Simulation summary

1. Ce3HfO8 (P4/mmm): DFT-r2SCAN volume 12.7 Å³/atom
2. MoS3SeW, sheet: DFT-r2SCAN computed band gap 1.92 eV
3. In2N4TiZn (P-6m2): PET-OMat-S (machine-learned potential) (remark: without LO-TO splitting) highest zone-center phonon 545 cm-1
4. ScGeSe2I (I-4m2): DFT (LDA) (remark: doubtful) hole mass (harmonic mean over directions) 1.646 m_e
5. Al2HfO6Pb (P-3m1): DFT-PBE electron effective mass 1.06 m_e
6. hafnium diselenide (HfSe2) (P21/c): DFT-r2SCAN bulk modulus 64 GPa
7. tetragonal STO, +3% uniaxial strain along [001]: DFT-PBEsol mean transverse strain -0.836 %
8. Ba2O6SnTi (Fm-3m), +0.8% biaxial strain in the (001) plane: DFT-PBEsol lowest optical phonon at the zone centre (negative if imaginary) 112.7 cm⁻¹, mean electronic relative permittivity 5.335, long-wavelength refractive index (mean over directions) 2.310, birefringence (extraordinary less ordinary index) 0.001
9. Au3CuSn4 (P2/m), -2% uniaxial strain along [001]: DFT-r2SCAN density of states within about 0.2 eV of the Fermi level 0.312 states/eV per atom, energy relative to the unstrained cell 1.786 meV/atom, uniaxial stress, positive in tension -1.341 GPa
10. divanadium carbide (V2C) (P-3m1), on the lattice of Ta2C: DFT (LDA) density of states within about 0.2 eV of the Fermi level 0.932 states/eV per atom, mean Fermi velocity 1.713 10⁵ m/s
11. bismuth (Bi) (P4/nmm), at 3 GPa: DFT-PBEsol volume 31.0 Å³/atom [measured: Bi (R-3m) at ambient pressure: volume 35.38 Å³/atom (diffraction)]
12. Rb2NaMnF6 (I4/mmm): PBE+U computed gap between filled and empty bands at the mesh's k-points, which can be wider than the band gap (0 if under 0.1 eV) 1.67 eV
13. CdTe2Zn (P3m1): HSE06@PBE computed smallest direct gap 1.604 eV
14. BST50 (BaSrTi2O6) (P4mm): PBE0 computed smallest direct gap 4.559 eV [measured: BaSrTi2O6 (alloy, Pm-3m): smallest direct gap 3.96 eV (film, optical transmittance)]
15. NaCl-type barium selenide, at 1 GPa: DFT-PBEsol lattice constant a 6.499 Å, density 5.234 g/cm³, mean distance to the nearest neighbour 3.249 Å, shortest distance from Se to its first shell of neighbours 3.249 Å, longest distance from Se to its first shell of neighbours 3.249 Å, change in volume -2.317 % [measured: BaSe (cubic, Fm-3m) at ambient pressure: a = 6.6 Å (298 K), density 5.02 g/cm³ (298 K)]
16. indium monotelluride (InTe) (P63/mmc), +1.5% uniaxial strain along [11-20]: PBE+D3(BJ) lattice constant a 4.318 Å, lattice constant c 17.52 Å, density 5.640 g/cm³, mean distance to the nearest neighbour 2.825 Å, shortest distance from Te to its first shell of neighbours 2.860 Å, longest distance from Te to its first shell of neighbours 2.867 Å [measured: unstrained InTe (I4/mcm): density 6.29 g/cm³ (298 K)]